Simulation summary

Q: What does DFT-PBEsol give for IrCr2SbO8 [Cmmm, no. 65] (on the lattice of IrCr2BiO8)?
A: The density of states within about 0.4 eV of the Fermi level is 0.287 states/eV per atom, the spin polarisation near the Fermi level is 76.26 % and the largest spin moment on one atom is 2.379 μB.

Q: What does MS-PBEl give for CdI2-type VTe2 (spins alternating (10-10) planes)?
A: The density of states within about 0.4 eV of the Fermi level is 0.579 states/eV per atom and the largest spin moment on one atom is 1.505 μB.

Q: What does DFT-PBEsol give for SnMg2F6 [P-62m] (+1% uniaxial strain along [0001])?
A: The lowest optical phonon at the zone centre (negative if imaginary) is 64.41 cm⁻¹, the mean electronic relative permittivity is 2.578, the long-wavelength refractive index (mean over directions) is 1.605 and the birefringence (extraordinary less ordinary index) is 0.028.

Task: estimate the TASK result for filled β-cristobalite-type CsTaN2.
Answer: median energy of the optical transitions 6.564 eV

Task: estimate the SCAN+rVV10 result for YInCu2O2Se2 [P4mm, no. 99] (remark: doubtful: it includes the strain energy of another functional's geometry).
Answer: energy of formation -1.49 eV/atom

Q: What does DFT-r2SCAN give for Pb4SSe2Te [C2/m, no. 12] (+0.75% biaxial strain in the (001) plane)?
A: The longest distance from S to its first shell of neighbours is 3.074 Å and the strain normal to the (001) plane is -0.577 %.

Task: estimate the DFT-HSE06 result for ordered Sn0.25Ge0.125Si0.625 [Ima2, no. 46].
Answer: density 3.929 g/cm³, mean distance to the nearest neighbour 2.434 Å, lattice constant a 8.134 Å, lattice constant b 8.146 Å and lattice constant c 11.49 Å

Q: What does SevenNet-0 (machine-learned potential) give for Mg2Sc2Li [I4/mmm, no. 139] (+3% biaxial strain in the (100) plane)?
A: The energy relative to the unstrained cell is 4.125 meV/atom and the mean in-plane stress, positive in tension is 1.049 GPa.

Q: What does MACE-MPA-0 (machine-learned potential) give for ThRhSb [F-43m]?
A: The bulk modulus is 124 GPa.

Q: What does DFT (LDA) give for LuRu2BP [Cmcm, no. 63]?
A: The energy of formation is -0.69 eV/atom.

Task: estimate the rVV10 result for AuSnBi [F-43m, no. 216].
Answer: bulk modulus 60 GPa

Q: What does SevenNet-l3i5 (machine-learned potential) give for TiW2AlC2 [P63/mmc, no. 194]?
A: The energy of formation is -0.35 eV/atom.

Task: estimate the DFT-PBEsol result for TiRuSi [Pnma] (-4.5% biaxial strain in the (001) plane).
Answer: computed band gap 0.00 eV

When VFe (Pm-3m) is measured, the volume is 12.32 Å³/atom (diffraction).
Task: estimate the DFT-PBEsol result for VFe [P4/nmm, no. 129].
Answer: volume 11.7 Å³/atom

Task: estimate the WC result for Ni2Cu2InSb [P-6m2, no. 187].
Answer: density of states within about 0.2 eV of the Fermi level 0.259 states/eV per atom

Task: estimate the TASK result for RuO4 [C2/c, no. 15].
Answer: computed band gap 2.91 eV

Task: estimate the PET-OMat-S (machine-learned potential) result for WAl3 [I4/mmm] (remark: without LO-TO splitting).
Answer: top optical phonon 371 cm-1

Task: estimate the DFT-PBEsol result for Au2GaTe3 [Cc, no. 9].
Answer: lattice constant a 7.566 Å, lattice constant b 13.14 Å, lattice constant c 7.513 Å, density 7.980 g/cm³, mean distance to the nearest neighbour 2.653 Å and β of the conventional cell 109.4 °

Q: What does DFT-r2SCAN give for AgFeSnSe4 [Imma, no. 74] (+1% biaxial strain in the (001) plane)?
A: The density of states within about 0.4 eV of the Fermi level is 0.271 states/eV per atom, the spin polarisation near the Fermi level is -35.68 % and the largest spin moment on one atom is 1.201 μB.

Q: What does DFT-r2SCAN give for V3C [Pmmn, no. 59]?
A: The density of states within about 0.2 eV of the Fermi level is 0.553 states/eV per atom.

Q: What does HSE06+D3(BJ) give for C4Cl4S3 [P-1, no. 2] (at 3 GPa)?
A: The mean electron mass is 1.04 m_e.

Task: estimate the TASK result for NaScSSe [R3m, no. 160].
Answer: computed smallest direct gap 2.959 eV

Q: What does BLYP give for Sr2Cu2SiGe5 [Amm2, no. 38]?
A: The density of states within about 0.2 eV of the Fermi level is 0.226 states/eV per atom.

Q: What does MACE-MPA-0 (machine-learned potential) give for Ir5Co7 [P3m1, no. 156] (remark: not the ground state)?
A: The bulk modulus is 275 GPa.